Calculated properties

HSE06 run on trigonal Ru4RhNi intermetallic (P3m1), under 7.5 GPa pressure finished: volume = 12.6 Å³/atom
B3PW91 run on β-indium monoselenide, [1-100], [11-20] shear strain component = +2.4% finished: computed smallest direct gap = 1.574 eV; vs measured: unstrained InSe (P63/mmc): band gap = 1.34 eV (single crystal, 17 K, optical absorption edge)
PBEsol run on Pd4Ni4Si3Ge (I4mm) finished: density = 8.952 g/cm³, mean distance to the nearest neighbour = 2.325 Å, lattice constant a = 4.994 Å, lattice constant c = 12.16 Å, mean distance from the Ni site to its 12 nearest neighbours = 2.543 Å
LDA run on tetragonal CoPt2 intermetallic (I4/mmm), (001) biaxial strain, ε_∥ = +2%, ε_⊥ = 0 finished: density of states within about 0.2 eV of the Fermi level = 1.034 states/eV per atom, mean Fermi velocity = 3.987 10⁵ m/s, spin polarisation near the Fermi level = -44.63 %, largest spin moment on one atom = 1.944 μB
HSE06 run on Sn2Te3 (R-3m), +1.5% biaxial strain in the (0001) plane finished: computed band gap = 0.00 eV
MACE-MPA-0 (machine-learned potential) run on monoclinic ThZrTiO6 (thorium zirconium titanium oxide) (Cm), uniaxially strained by -1.6% along [100] finished: volume = 14.2 Å³/atom
rev-vdW-DF2 run on monoclinic ZrTaSn2Se8 (zirconium tantalum tin selenide) (P2/m) finished: volume = 25.6 Å³/atom
r²SCAN+D3(BJ) run on monoclinic C5H6O2 (P21/c), under 3 GPa pressure (remark: without LO-TO splitting) finished: highest zone-center phonon frequency = 3246 cm-1
SevenNet-0 (machine-learned potential) run on tetragonal C (carbon) (P43212) finished: volume = 5.8 Å³/atom; vs measured: C (Fd-3m): volume = 5.67 Å³/atom (diffraction)
PBEsol run on hexagonal RhCu6Pt intermetallic (P-6m2) finished: lowest optical phonon at the zone centre (negative if imaginary) = 68.31 cm⁻¹
GAM run on Pb5C2Ge3 (R3m) (remark: doubtful: it includes the strain energy of another functional's geometry) finished: formation energy = 1.05 eV/atom
HSE12s run on tetragonal La2Ru3CoAl4 intermetallic (P-4m2) finished: density of states within about 0.2 eV of the Fermi level = 0.386 states/eV per atom
PBEsol run on Cu5Co7 (P3m1), on the lattice of Rh5Co7 finished: mean distance to the nearest neighbour = 2.513 Å, mean distance from the Cu site to its 12 nearest neighbours = 2.588 Å
PBEsol run on orthorhombic Hf2TiVO8 (hafnium titanium vanadium oxide) (Pmm2), under 3 GPa pressure finished: volume = 12.1 Å³/atom
OFR2 run on orthorhombic Ag2O3 (silver(III) oxide) (Fdd2), [010], [001] shear strain component = +1.12% finished: computed band gap = 0.57 eV
SCAN+rVV10 run on In2Al5As6Sb (R3m) finished: computed band gap = 0.00 eV